Computed values

Q: What does r2SCAN meta-GGA give for Ti2O3(SO4) (Fdd2)?
A: The theoretical minimum direct band gap is 3.68 eV.

Q: What does HSEsol give for Sr3Bi2Si3O12 (P-3)?
A: The theoretical minimum direct band gap is 4.64 eV, the theoretical band gap in the presence of spin-orbit coupling is 4.09 eV, the density ρ is 5.40 g/cm³ and the energy relative to competing phases is 49 meV per atom.

Q: What does r2SCAN+rVV10 give for tetragonal CuCl (P42/m, #84)?
A: The theoretical minimum direct band gap is 2.40 eV.
As measured, CuCl (F-43m) has a band gap of 3.4 eV.

Q: What does HSE06 hybrid DFT give for orthorhombic Tl3BaBr5 (P212121, #19)?
A: The theoretical minimum direct band gap is 4.18 eV.

Q: What does r2SCAN meta-GGA give for monoclinic Cu10Te4S13 (Cm, #8)?
A: The theoretical minimum direct band gap is 0.86 eV.

Task: estimate the HSE06 hybrid DFT result for tetragonal Cs2K4AsP (P4/mmm, #123).
Answer: theoretical minimum direct band gap 1.89 eV

Task: estimate the HSE06 hybrid DFT result for orthorhombic CsSrI3 (Cmcm, #63).
Answer: theoretical minimum direct band gap 4.89 eV

Q: What does HSE06 hybrid DFT give for orthorhombic KCu2O2 (Cmcm, #63)?
A: The theoretical minimum direct band gap is 2.72 eV and the density ρ is 4.53 g/cm³.

Q: What does HSE06 hybrid DFT give for tetragonal CdAl2Te4 (I-42m, #121)?
A: The theoretical minimum direct band gap is 2.14 eV.

Q: What does DFT (PBE) give for half-Heusler NbIrGe?
A: The theoretical minimum direct band gap is 1.15 eV.

Task: estimate the HSE06 hybrid DFT result for InNbI6 (R-3).
Answer: theoretical minimum direct band gap 0.79 eV

Task: estimate the HSE06 hybrid DFT result for monoclinic CsRbTa2O6 (C2/m, #12).
Answer: theoretical minimum direct band gap 5.24 eV

Task: estimate the r2SCAN meta-GGA result for orthorhombic MgMnN2 (Pnma, #62).
Answer: theoretical minimum direct band gap 0.38 eV

Q: What does HSE06 hybrid DFT give for trigonal CaMgZnN2 (P3m1, #156)?
A: The theoretical minimum direct band gap is 2.39 eV.
Experimentally, CaMgZnN2 (alloy, P-3m1) has a band gap of 2.45 eV (300 K, band-to-band photoluminescence peak).

Q: What does HSE06 hybrid DFT give for hexagonal Li5BiI2 (P63/mmc, #194)?
A: The theoretical minimum direct band gap is 2.31 eV.

Q: What does HSE06 hybrid DFT give for GePO2F5 (C2)?
A: The theoretical minimum direct band gap is 7.38 eV.

Q: What does HSE06 hybrid DFT give for hexagonal BeBO2F (P-6m2, #187)?
A: The theoretical minimum direct band gap is 8.22 eV.

Task: estimate the r2SCAN+rVV10 result for rhombohedral Mn7Cl8 (R3m, #160).
Answer: theoretical minimum direct band gap 1.20 eV

Q: What does HSE06 hybrid DFT give for trigonal Pb3Zn3WSi2O12F2 (P321, #150)?
A: The theoretical minimum direct band gap is 4.73 eV, the theoretical band gap in the presence of spin-orbit coupling is 4.46 eV, the density ρ is 6.37 g/cm³ and the energy relative to competing phases is 60 meV per atom.

Q: What does HSE06 hybrid DFT give for orthorhombic Y3AlO6 (Cmc21, #36)?
A: The theoretical minimum direct band gap is 6.25 eV, the density ρ is 4.98 g/cm³ and the energy relative to competing phases is 18 meV per atom.

Q: What does HSE06 hybrid DFT give for tetragonal K2MoBr4F2 (I4/mmm, #139)?
A: The theoretical minimum direct band gap is 1.80 eV.

Q: What does r2SCANh give for tetragonal AgZn2BS4 (I-4, #82)?
A: The theoretical minimum direct band gap is 2.79 eV and the density ρ is 4.35 g/cm³.

Q: What does r2SCAN+U give for cubic Sr2NiMoO6?
A: The theoretical minimum direct band gap is 2.73 eV.

Task: estimate the HSE06 hybrid DFT result for tetragonal TlDyF4 (P4/mmm, #123) (remark: 4f levels left out).
Answer: theoretical minimum direct band gap 4.88 eV

Task: estimate the r2SCANh result for orthorhombic Na2CuAs (Cmcm, #63).
Answer: theoretical minimum direct band gap 1.47 eV, density ρ 3.69 g/cm³ and energy relative to competing phases -33 meV per atom

Task: estimate the HSE06 hybrid DFT result for orthorhombic Na5YO4 (P21212, #18).
Answer: theoretical minimum direct band gap 3.93 eV

Q: What does r2SCAN+D4 give for C3H6P2O3 (Pmn21)?
A: The theoretical minimum direct band gap is 5.17 eV.

Q: What does HSE06 hybrid DFT give for hexagonal Na5MgGeSb (P-6m2, #187)?
A: The theoretical minimum direct band gap is 0.19 eV.

Q: What does DFT (PBEsol) give for KBiTi2O6 (Pmma)?
A: The theoretical minimum direct band gap is 2.97 eV.
In experiments on K0.5Bi0.5TiO3 (alloy, P4mm), the optical gap is 3.01 eV (ceramic, direct, UV-visible).

Q: What does HSE06 hybrid DFT give for NaH2BCO5 (P-1)?
A: The theoretical minimum direct band gap is 7.90 eV.

Q: What does HSE06 hybrid DFT give for monoclinic HfO(OH)Cl (C2/m, #12)?
A: The theoretical minimum direct band gap is 6.17 eV and the density ρ is 5.55 g/cm³.

Q: What does HSE06 hybrid DFT give for triclinic Fe2B2O5 (P-1, #2)?
A: The theoretical minimum direct band gap is 3.68 eV.
Measurements on Fe2B2O5 (P-1) find a band gap of 3.6 eV (absorption edge from diffuse reflectance).